Simulation summary

Compound	Symmetry	System	Functional	Remark	Highest Γ-point phonon frequency [cm^-1]	observed
hexagonal GeSb4Te7	P-3m1	+1.6% uniaxial strain along [1-100]	rVV10	without LO-TO splitting	156	-
ordered Mg0.5Hg0.5S	No. 166	-	PBEsol+D3(BJ)	without LO-TO splitting	394	-
CO2	R-3c	at 1 GPa	rVV10	without LO-TO splitting	2319	CO2 (alpha-CO2 (cubic), Pa-3): highest zone-centre phonon 2344 cm⁻¹ (film, 65 K, infrared transmission spectroscopy)
In2Y2Se5S	No. 8	uniaxial strain ε = -4.5% along [001]	rVV10	without LO-TO splitting	273	-
Au3Zn2Al	Cmmm	-	HSE06 hybrid DFT	without LO-TO splitting	249	-
NiLaGe	No. 187	-	HSE06 hybrid DFT	without LO-TO splitting	235	-
WHf4	No. 87	-	DFT-LDA	without LO-TO splitting	161	-
Ag3ScAs2O8	No. 12	under 6 GPa pressure	SevenNet-0 (machine-learned potential)	without LO-TO splitting	833	-